First-principles data

DFT-HSE06 run on B7P3As2Sb2 (space group R3m), substitutional tellurium on the antimony site (TeSb) (site 2 of 2), 1 of 8 replaced finished: computed widest gap in the density of states around E_F = 0.916 eV, computed HOMO-LUMO energy gap ΔE_HL = 0.000 eV
DFT-HSE06 run on ordered FrCl0.25Br0.75 (space group Pm-3m), neutral bromine monovacancy (VBr), 32-atom simulation cell finished: computed widest gap in the density of states around E_F = 4.122 eV, computed HOMO-LUMO energy gap ΔE_HL = 0.148 eV, net magnetic moment of the simulation cell (spin only) = 1 Bohr magnetons, maximum site-projected spin moment = 0.011 Bohr magnetons
DFT-HSE06 run on α-GeTe (space group R3m) finished: computed widest gap in the density of states around E_F = 0.886 eV, computed HOMO-LUMO energy gap ΔE_HL = 0.886 eV; vs expt.: band gap = 0.6 eV (distorted rock salt)
DFT-HSE06 run on ScVO4 (space group Cmcm), substitutional tantalum on the vanadium site (Ta_V), 1 of 6 replaced finished: computed widest gap in the density of states around E_F = 4.812 eV, computed HOMO-LUMO energy gap ΔE_HL = 4.812 eV; vs expt.: undoped ScVO4 (I41/amd): optical gap = 3.49 eV (77 K, lowest band of the luminescence excitation spectrum)
DFT-HSE06 run on WMoSeTe3 (space group P3m1) finished: computed widest gap in the density of states around E_F = 0.737 eV, computed HOMO-LUMO energy gap ΔE_HL = 0.737 eV
SCAN0 run on InAl4As4Sb (space group R3m), neutral copper interstitial defect (Cu_i), 40-atom simulation cell finished: computed widest gap in the density of states around E_F = 0.456 eV, computed HOMO-LUMO energy gap ΔE_HL = 0.000 eV
DFT-HSE06 run on Ta2O5 (space group Pmmn), substitutional vanadium on the tantalum site, 6.25% V doping finished: computed widest gap in the density of states around E_F = 3.273 eV, computed HOMO-LUMO energy gap ΔE_HL = 3.273 eV; vs expt.: undoped Ta2O5 (phase not stated): band gap = 3.85 eV (crystalline)
DD-r2SCANH+SOC run on SrBiNO5 (space group P1) finished: computed widest gap in the density of states around E_F = 4.808 eV, computed HOMO-LUMO energy gap ΔE_HL = 4.808 eV
DFT-r2SCAN run on Ba2Ca2PBiO (space group I4mm), substitutional rubidium on the barium site (RbBa) (6-fold site), 1 of 10 replaced finished: computed widest gap in the density of states around E_F = 0.777 eV, computed HOMO-LUMO energy gap ΔE_HL = 0.000 eV
DFT-HSE06 run on RbK2P (space group Fm-3m), substitutional bismuth on the phosphorus site (BiP), 1 of 8 replaced finished: computed widest gap in the density of states around E_F = 1.481 eV, computed HOMO-LUMO energy gap ΔE_HL = 1.481 eV
N12 run on K17CaSe18 (space group Cm) finished: computed widest gap in the density of states around E_F = 0.263 eV, computed HOMO-LUMO energy gap ΔE_HL = 0.000 eV
PBE0-1/3 run on CdHg3Se3Te (space group R3m), neutral Te-on-Cd antisite, 32-atom cell (remark: doubtful) finished: computed widest gap in the density of states around E_F = 1.458 eV, computed HOMO-LUMO energy gap ΔE_HL = 1.458 eV, net magnetic moment of the simulation cell (spin only) = 0.000 Bohr magnetons
r2SCAN+SOC run on Y2ScGaN4 (space group C2/m) finished: computed widest gap in the density of states around E_F = 0.982 eV, computed HOMO-LUMO energy gap ΔE_HL = 0.982 eV
PBE0 run on LiYW2O8 (space group P2/c), neutral oxygen monovacancy (VO) (site 4 of 4), 48-atom simulation cell finished: computed widest gap in the density of states around E_F = 3.168 eV, computed HOMO-LUMO energy gap ΔE_HL = 2.697 eV
DFT-r2SCAN run on In5Ga2P5As2 (space group Cm) finished: computed widest gap in the density of states around E_F = 0.525 eV, computed HOMO-LUMO energy gap ΔE_HL = 0.525 eV
DFT-r2SCAN run on Cs2Li2TiO4 (space group P-1) finished: computed widest gap in the density of states around E_F = 4.709 eV, computed HOMO-LUMO energy gap ΔE_HL = 4.709 eV